Within PBEsol, vanadium dioxide [I4₁/amd, #141] is found to have a net spin moment of 0.3 μ_B/atom. ZrHfN2 [P-6m2] was studied in PBEsol, where its formation energy equals -1.9 eV per atom. GeSi5N8 [Pm] (-0.75% biaxial strain in the (001) plane) was studied in PBE, where its lattice constant a equals 7.665 Å, its unit cell dimension b equals 2.935 Å, its lattice parameter c equals 7.764 Å, its volumetric mass density equals 3.551 g/cm3, its nearest-neighbor distance averaged over all atoms equals 1.746 Å and its shortest N–neighbor distance in the first coordination shell equals 1.725 Å. Within optB88-vdW, Mo₃N₄W [C2/m, #12] (remark: doubtful: it includes the strain energy of another functional's geometry) is found to have a formation energy of -0.6 eV per atom. Experimentally, MnNi3 (Pm-3m) has an ordered moment of 3.18 μB (powder, for Mn, ordered, W = 0.905, neutron diffraction). Within AM05, L12 MnNi₃ is found to have an electronic DOS in a window of about ±0.2 eV centered on the Fermi energy of 1.262 states/eV per atom, a spin polarisation of the electronic states near the Fermi level of 18.84 % and a maximum atom-resolved spin moment of 2.850 Bohr magnetons. AsBaNi₂P [P4mm, #99] (alternating spin-up and spin-down (100) planes) was studied in rVV10, where its maximum atom-resolved spin moment equals 0.000 Bohr magnetons. In experiments on Cs2SiF6 (Fm-3m) at ambient pressure, the volume is 19.52 Å³/atom (diffraction). Within PBEsol, caesium hexafluorosilicate [Fm-3m, #225] (at 10 gigapascals) is found to have a cell volume per atom of 15 Å^3/atom. Within PBE, Cu₁₀ScSr [P6/mmm, #191] (uniaxial [0001] strain of -1.5%) is found to have a mean transverse strain ε_trans of 0.487 %. CuZr [Pm-3m] (+2% biaxial strain in the (111) plane, other dimensions held) was studied in LDA+SOC (remark: doubtful: the average over energy may be far from the value at the Fermi level itself, and can even change the other way), where its electronic DOS in a window of about ±0.2 eV centered on the Fermi energy equals 1.412 states/eV per atom. C₅PbSi₄ [R3m, #160] ((0001)-plane biaxial strain: -3.6%, cell clamped out of plane) was studied in PBE, where its nearest-neighbor distance averaged over all atoms equals 1.891 Å, its shortest C–neighbor distance in the first coordination shell equals 1.816 Å and its largest C–ligand distance in the first coordination shell equals 1.900 Å. TiCoSi [P-62m] (-0.75% uniaxial strain along [0001]) was studied in LDA, where its computed energy gap equals 0.0 eV. When HgTe (F-43m) is measured, the shear modulus is 14.6 GPa (290 K, Hill average from single-crystal stiffnesses) and the Young's modulus is 39.4 GPa (290 K, Hill average from single-crystal stiffnesses). Within r²SCAN, wurtzite mercuric telluride is found to have a shear modulus (VRH average) of 13.37 GPa, a Young's modulus E in the Hill approximation of 36.06 GPa, a C11 of 58.49 GPa, a C12 of 33.73 GPa, a C13 of 25.39 GPa and a C33 of 70.80 GPa. CPbSiSn [Pmn2₁, #31] was studied in MACE-MPA-0 (machine-learned potential), where its cell volume per atom equals 21 Å^3/atom. Within LAK, KLaO₆Zr₂ [I-42m, #121] (-1.2% biaxial strain parallel to (001)) is found to have an average electron effective mass of 1.25 m_0. LiAlO2 [P41212] (-1.6% biaxial strain in the (001) plane) was studied in PBE0@PBE, where its computed minimum direct band gap equals 7.309 eV. Ca₂O₆TiV [P4/mmm, #123] was studied in HSE06, where its computed energy gap equals 0.0 eV. When unstrained FeBr2 (P-3m1) is measured, the saturation moment per atom is 1.416 μB (in a saturating field, 4.2 K, magnetization above the metamagnetic transition at 3.15 T). CdI2-type ferrous bromide (uniaxial [11-20] strain of +1%) was studied in LDA, where its net spin moment equals 1.3 μ_B/atom. alpha-CrO₄Sr₂ [I4/mmm, #139] was studied in vdW-DF-cx, where its electronic DOS in a window of about ±0.2 eV centered on the Fermi energy equals 0.371 states/eV per atom, its spin polarisation of the electronic states near the Fermi level equals 89.70 % and its maximum atom-resolved spin moment equals 1.733 Bohr magnetons. Sb4P3I3 [Pm] (at 3 GPa) was studied in r²SCAN, where its electronic DOS in a window of about ±0.4 eV centered on the Fermi energy equals 0.223 states/eV per atom. Ge₂MgN₄Sn [Cm, #8] (-1.2% biaxial strain parallel to (001)) was studied in PET-MAD-S 1.6+D3(BJ) (machine-learned potential), where its strain energy equals 2.399 meV per atom and its average in-plane stress (σ_xx + σ_yy)/2 (tensile > 0) equals -2.556 GPa. Within revPBE, B2 ruthenium monosilicide (remark: doubtful) is found to have an electronic DOS in a window of about ±0.2 eV centered on the Fermi energy of 0.138 states/eV per atom. TaNbC2 [P-6m2] (+3% shear strain between [11-20] and [1-100]) was studied in rev-vdW-DF2, where its electronic DOS in a window of about ±0.2 eV centered on the Fermi energy equals 0.811 states/eV per atom and its Fermi-surface average of v_F equals 3.418 10⁵ m/s. Within PET-OMat-S (machine-learned potential), Ta2As3P [Cm] is found to have a cell volume per atom of 18 Å^3/atom. Within r2SCAN+rVV10, CdGa₅P₄ [R3m, #160] is found to have an electronic DOS in a window of about ±0.2 eV centered on the Fermi energy of 0.247 states/eV per atom.